PdGa2S4 (C2/m) | r²SCAN+rVV10 | atomic volume 19 A^3/atom
Ti3HgH3 (Pm-3n) | GGA-PBEsol | atomic volume 11 A^3/atom
TiFeCoSn (R-3m) | r²SCAN | atomic volume 14 A^3/atom
NbSBr (F-43m) | r²SCAN+rVV10 | atomic volume 22 A^3/atom
SrSb3 (C2/m) | r²SCAN+rVV10 | atomic volume 32 A^3/atom
Ni5Be4B (P4/m) | r²SCAN | atomic volume 8 A^3/atom
KTlAg2S2 (Pm) | r²SCAN+rVV10 | atomic volume 25 A^3/atom
Ca2Pt9B5 (Cm) | r²SCAN | atomic volume 15 A^3/atom
CeTh7 (Fm-3m) | r²SCAN | atomic volume 32 A^3/atom
GdGaF6 (R-3) | r²SCAN | atomic volume 15 A^3/atom
LaMnCo4 (Cmmm) | GGA-PBE | atomic volume 15 A^3/atom
CsNpO4 (P4/nmm) | r²SCAN | atomic volume 18 A^3/atom
V5IrSi2 (Pmmm) | r²SCAN | atomic volume 13 A^3/atom
NaCr2Cl6 (P1) | r²SCAN+U | atomic volume 22 A^3/atom
Tl2Fe2O5 (P4/mmm) | r²SCAN+U | atomic volume 13 A^3/atom
Gd2CoGa3 (P6/mmm) | r²SCAN | atomic volume 20 A^3/atom
Zn2P2S6 (P-1) | r²SCAN | atomic volume 22 A^3/atom
NaLiV2O4 (C2/m) | r²SCAN+U | atomic volume 10 A^3/atom
HoPd4Au2Hg (I4/mmm) | vdW-DF3-opt2 | atomic volume 17 A^3/atom
Rb7Mn2F11 (I4/mmm) | r²SCAN | atomic volume 19 A^3/atom
double perovskite NaLa2TaO6 | GGA-PBE | atomic volume 14 A^3/atom
EuNi12B6 (R-3m) | GGA-PBE | atomic volume 10 A^3/atom [observed: volume = 10.27 Å³/atom (diffraction)]
Y5Pd4 (P-1) | r²SCAN | atomic volume 24 A^3/atom
CaFe7O12 (Immm) | r²SCAN+U | atomic volume 10 A^3/atom